DFT results

HSE06@PBE predicts that Li2TaNbO6 (space group No. 107) (+1.5% biaxial (001) strain at constant perpendicular cell length) has a calculated smallest valence-to-conduction band gap at the same k-point of 3.848 eV.
rSCAN gives aluminum nitride a calculated smallest valence-to-conduction band gap at the same k-point of 4.948 eV. Experimentally, it has a band gap of 6.2 eV (2H, direct).
HSE06 hybrid DFT gives titanium dioxide (space group No. 227) (at p = 4.5 GPa) a calculated smallest valence-to-conduction band gap at the same k-point of 4.854 eV. As measured, TiO2 (anatase, I41/amd) at ambient pressure has a smallest direct gap of 3.98 eV (experiment quoted from earlier work).
PBE+D3(BJ) predicts that bismuth oxyselenide (space group No. 139) (-4.5% [001] uniaxial strain, lateral dimensions fixed) has a calculated smallest valence-to-conduction band gap at the same k-point of 1.326 eV.
r2SCAN meta-GGA gives LuAlSi2O7 (space group C2/c) a calculated smallest valence-to-conduction band gap at the same k-point of 5.074 eV.
AM05 predicts that alpha-germanium nitride has a calculated smallest valence-to-conduction band gap at the same k-point of 2.364 eV.
DFT (PBEsol) predicts that ScAgS2 (space group R3m) (+4.5% shear strain between [0001] and [11-20]) has a calculated smallest valence-to-conduction band gap at the same k-point of 1.802 eV.
LAK predicts that rutile HfO2 (space group P42/mnm) has a calculated smallest valence-to-conduction band gap at the same k-point of 4.601 eV. In the lab, HfO2 (monoclinic, P21/c) shows a smallest direct gap of 5.61 eV (powder, 300 K, diffuse reflectance).
GLLB-SC gives GeSi2C3 (space group P63mc) (-2.4% biaxial strain in the (11-20) plane, other dimensions held) a calculated smallest valence-to-conduction band gap at the same k-point of 4.374 eV.
optB88-vdW predicts that MgZnSSe (space group No. 156) has a calculated smallest valence-to-conduction band gap at the same k-point of 1.567 eV.
PBE0@PBE gives Mg2ZnO3 (space group Immm) (-2.4% biaxial strain in the (010) plane) a calculated smallest valence-to-conduction band gap at the same k-point of 6.203 eV.
HSE06@PBE predicts that NaInSTe (space group No. 24) has a calculated smallest valence-to-conduction band gap at the same k-point of 2.429 eV.
PW91 gives MgZnGe2O6 (space group No. 146) (lattice parameters set to MgZnSn2O6 values) a calculated smallest valence-to-conduction band gap at the same k-point of 1.869 eV.
DFT (PBE) gives SrPbSn2O6 (space group No. 38) (-1.5% axial strain in the [010] direction) a calculated smallest valence-to-conduction band gap at the same k-point of 2.154 eV.
DFT (PBE) gives HfTiNi2Sn2 (space group No. 31) (+4.5% biaxial (100) strain at constant perpendicular cell length) a calculated smallest valence-to-conduction band gap at the same k-point of 0.228 eV.
RPBE gives K4ZnP2 (space group No. 166) a calculated smallest valence-to-conduction band gap at the same k-point of 1.211 eV.